Computed values

In6Mg2SrBa (C222), ε_biax = -4.5% in the (001) plane, all other strains zero by TM → average DOS within approximately ±0.2 eV of the Fermi level 0.304 states/eV per atom
SnY3Mg2 (P-3m1) by PBEsol → V/N 26 Å^3/atom
Ni2Ba3O5 (Cmmm) by r2SCAN → formation energy per atom -2.1 eV atom⁻¹
Zn4BeS3Se2 (R3m) by PBEsol → electron effective mass 0.16 mₑ
AuInGeSe2S2 (C2), +1.6% uniaxial strain along [100], other dimensions held by PBEsol0 → computed electronic band gap 2.3 eV
TiMoCSi (R3m) by LDA (remark: doubtful: it includes the strain energy of another functional's geometry) → formation energy per atom -0.5 eV atom⁻¹
orthorhombic KCNS by SevenNet-0 (machine-learned potential) → V/N 22 Å^3/atom; vs observed: volume = 20.93 Å³/atom (diffraction)
Ni2Co20FeMn (Amm2) by HSE06 → computed electronic band gap 0.0 eV